{"compound": "Sc3BiTe2", "space_group": "Immm", "system": "(001)-oriented surface, thickness t = 6.2 Å", "method": "HSE12s", "N(E) within ~0.2 eV of EF [states/eV per atom]": 0.392}
{"compound": "ordered In0.375Ga0.375Al0.25P", "space_group": "Pmm2", "system": "Si_P (next to 1 Al, 1 Ga and 2 In), 1 out of 16", "method": "DFT (LDA)", "calculated width of the largest electronic gap close to EF [eV]": 0.786, "calculated highest occupied to lowest unoccupied eigenvalue gap [eV]": 0.000}
{"compound": "ordered YP0.8Sb0.2", "space_group": "R-3m", "method": "rev-vdW-DF2", "calculated band gap [eV]": 0.00}
{"compound": "CaSn2Bi2", "space_group": "R-3m", "method": "SOGGA", "remark": "doubtful: it includes the strain energy of another functional's geometry", "ΔHf [eV/atom]": -0.29}
{"compound": "KZnInCl6", "space_group": "C2", "method": "DFT-HSE06", "a-axis length [Å]": 6.504, "b lattice parameter [Å]": 11.27, "c [Å]": 7.011, "calculated density [g cm⁻³]": 2.792, "⟨dNN⟩ [Å]": 2.564, "average distance between In and its 6 nearest neighbours [Å]": 2.528}
{"compound": "AuGaS2", "space_group": "Ibam", "method": "revTPSS", "remark": "doubtful: it includes the strain energy of another functional's geometry", "ΔHf [eV/atom]": -0.39}
{"compound": "YNi4Ga2Al", "space_group": "R-3m", "method": "DFT-r2SCAN", "ΔHf [eV/atom]": -0.51}
{"compound": "Hf3VN4", "space_group": "Pm-3m", "method": "DFT-HSE06", "remark": "not the ground state", "calculated band gap [eV]": 0.00}
{"compound": "Fe3S", "space_group": "I-4", "method": "GAM", "N(E) within ~0.4 eV of EF [states/eV per atom]": 0.824, "spin polarisation in the vicinity of the Fermi level [%]": -40.98, "largest on-site spin moment [μB]": 2.629}
{"compound": "MgPtAs", "space_group": "F-43m", "method": "vdW-DF3-opt2", "remark": "doubtful: it includes the strain energy of another functional's geometry", "ΔHf [eV/atom]": -0.58}
{"compound": "In7FeSe8", "space_group": "P3m1", "system": "close pair", "method": "rVV10", "M_tot per cell [μB]": 8, "largest on-site spin moment [μB]": 3.285, "pair interaction energy (negative = attractive) [eV]": 0.045}
{"compound": "RuIr3", "space_group": "P63/mmc", "system": "Co substituting for Ir, 1 in 18", "method": "DFT-PBEsol", "a-axis length [Å]": 5.415, "c [Å]": 4.333, "doped-site bond distance d_avg, averaged over the 12 nearest neighbours [Å]": 2.670, "ΔV/V (per-atom volumes) [%]": -0.955}
{"compound": "Cu2Cr3TaS8", "space_group": "P2/m", "system": "Co_Cu, 1 out of 4", "method": "PBEsol+DMFT", "remark": "not the ground state", "maximum long-time d-shell magnetic moment in the paramagnetic phase [μB]": 3.060, "highest instantaneous on-site magnetic moment of the d electrons [μB]": 3.304}
{"compound": "LiAlSi2O6", "space_group": "C222", "method": "SevenNet-0 (machine-learned potential)", "cell volume per atom [A^3/atom]": 13.4, "experimental value": "LiAlSi2O6 (C2/c): volume = 9.73 Å³/atom (293 K, diffraction)"}
{"compound": "B3InSb3As", "space_group": "Pmm2", "method": "DFT (LDA)", "N(E) within ~0.4 eV of EF [states/eV per atom]": 0.183}
{"compound": "Ga4BAs4Sb", "space_group": "R3m", "system": "(11-20)-oriented surface, thickness t = 7.9 Å", "method": "DFT-PBEsol", "E_vac − E_VBM [eV]": 4.89}
{"compound": "silver monochloride", "space_group": "P42/mnm", "system": "(110)-oriented surface, thickness t = 22.5 Å", "method": "HISS", "remark": "doubtful: the cells may differ in a second way, such as a distortion that only some of them made, so their differences needn't come from the stated change", "conduction band minimum below the vacuum level [eV]": 4.27, "experimental value": "AgCl (Fm-3m): electron affinity = 3 eV"}
{"compound": "VOF3", "space_group": "Cmc21", "system": "sheet, 1 layer", "method": "DFT (LDA)", "remark": "doubtful: it includes the strain energy of another functional's geometry", "ΔHf [eV/atom]": -2.76}
{"compound": "LaInAl", "space_group": "P-6m2", "system": "neutral Al_La, relative to the pure elements, supercell of 36 atoms", "method": "PET-OMAD-S (machine-learned potential)", "remark": "doubtful: the cell's symmetry or starting geometry may have kept it from a lower structure", "formation energy E_f [eV]": 1.36}
{"compound": "tricobalt tetraselenide", "space_group": "I41/amd", "method": "DFT-PBEsol", "N(E) within ~0.4 eV of EF [states/eV per atom]": 0.676}
{"compound": "ZrPt5Zn4", "space_group": "P4/mmm", "system": "(110) surface, 4.1 Å film", "method": "DFT-HSE06", "workfunction [eV]": 4.37}
{"compound": "MoPd3", "space_group": "I4/mmm", "system": "(100)-oriented surface, thickness t = 7.7 Å", "method": "vdW-DF3-opt2", "specific surface energy [J m-2]": 2.42}
{"compound": "Cd4S3Se", "space_group": "Pm", "system": "neutral Cd interstitial, 32-atom cell, from the pure elements", "method": "DFT-r2SCAN", "formation energy E_f [eV]": 2.26}
{"compound": "FrTl2F7", "space_group": "Cmmm", "system": "neutral Vac_F (5-fold site), relative to the pure elements, supercell of 30 atoms", "method": "DFT-HSE06", "remark": "doubtful: it includes the strain energy of another functional's geometry", "formation energy E_f [eV]": 2.91}